LDA+SOC run on NbWV4 (F-43m, no. 216), at the lattice parameters of MnWV4 finished: average DOS within approximately ±0.2 eV of the Fermi level = 0.607 states/eV per atom
LDA run on TiZn2Si (P4/mmm), +2% biaxial strain in the (001) plane finished: lowest zone-center optical phonon frequency (negative if imaginary) = 156.2 cm^-1
HSE06 run on PtAl3 (R-3m) finished: volume per atom = 15.7 Å^3/atom
HSE06 run on EuCu2Sn2 (C2/m, no. 12), at the lattice parameters of CaCu2Sn2 (remark: without LO-TO splitting) finished: highest optical phonon frequency at Γ = 213 cm^-1
LDA run on Ba2SrW2O9 (R-3m, no. 166) (remark: doubtful) finished: harmonic average of the effective mass of holes over crystal directions = 1.454 m_0
PET-MAD-S 1.6 (machine-learned potential) run on YNbP2 (R-3m) finished: formation enthalpy = -1.31 eV/atom
r²SCAN run on In4NAs2P (P3m1, no. 156) finished: unit-cell parameter a = 4.091 Å, c-axis lattice parameter = 13.45 Å, ρ = 5.574 g/cm3, mean nearest-neighbour distance = 2.439 Å
SOGGA11 run on HfTiNbAu (P4mm) (remark: without LO-TO splitting) finished: highest optical phonon frequency at Γ = 226 cm^-1
PBEsol run on Ba2RuZnN (P4/mmm, no. 123) finished: lowest zone-center optical phonon frequency (negative if imaginary) = 10.49 cm^-1
PET-MAD-S 1.6 (machine-learned potential) run on ZrPt2Ga (P6_3/mmc, no. 194) finished: formation enthalpy = -1.10 eV/atom
r²SCAN+D3(BJ) run on ZrPtS4 (Cm, no. 8) finished: ρ = 5.727 g/cm3, mean nearest-neighbour distance = 2.466 Å, unit-cell parameter a = 12.05 Å, unit-cell parameter b = 3.554 Å, c-axis lattice parameter = 5.687 Å, β (conventional cell) = 99.18 degrees
PBEsol run on MgCu2SiSe4 (I-42m, no. 121) finished: volume per atom = 21.6 Å^3/atom [measured: MgCu2SiSe4 (Pmn21): volume = 21.98 Å³/atom (293 K, diffraction)]
GW (G0W0@HSE06) run on InB4PSbAs3 (P1, no. 1) finished: computed band gap = 1.63 eV
HSE06 run on AgZnSbO4 (I-4, no. 82), at the lattice parameters of AgZnPO4 finished: computed band gap = 1.78 eV
EV93 run on CaGeF4 (Amm2) finished: ⟨ε_∞⟩ = 2.758, long-wavelength index of refraction (isotropic average) = 1.661
r²SCAN run on Au3Zn2Al (Cmmm, no. 65) (remark: doubtful: two programs disagree under PBEsol) finished: unit-cell parameter a = 4.493 Å, unit-cell parameter b = 13.50 Å, c-axis lattice parameter = 3.113 Å
LDA run on VPtGa (P-62m, no. 189) (remark: doubtful: it includes the strain energy of another functional's geometry) finished: formation enthalpy = -0.43 eV/atom
PET-MAD-S 1.6 (machine-learned potential) run on BaAuSn (P63/mmc) (remark: without LO-TO splitting) finished: highest optical phonon frequency at Γ = 143 cm^-1
PBEsol run on CaSn2S3 (I4/mmm, no. 139) finished: lowest zone-center optical phonon frequency (negative if imaginary) = 52.46 cm^-1, optical reflectivity at a wavelength of 589 nm = 46.59 %, real refractive index (589 nm) = 4.055, Im(ñ) at 589 nm = 2.195, real refractive index (193 nm) = 1.198, Im(ñ) at 193 nm = 1.942
r²SCAN run on LiMgTeI (R3m, no. 160) finished: volume per atom = 33.4 Å^3/atom
r²SCAN run on CdInGaSe2Te2 (C2, no. 5) finished: ρ = 5.353 g/cm3, mean nearest-neighbour distance = 2.550 Å, unit-cell parameter a = 8.574 Å, unit-cell parameter b = 11.46 Å, c-axis lattice parameter = 6.158 Å, β (conventional cell) = 133.3 degrees
HSE06 run on Pt3Ni2In (P4/mmm, no. 123) finished: largest on-site spin moment = 1.370 μ_B
LDA run on Ba3ZnO4 (R-3c) (remark: doubtful: it includes the strain energy of another functional's geometry) finished: formation enthalpy = -2.54 eV/atom
PBEsol run on B2PAs (P-4m2, no. 115), pressure: 16 GPa finished: computed E_g (direct) = 1.139 eV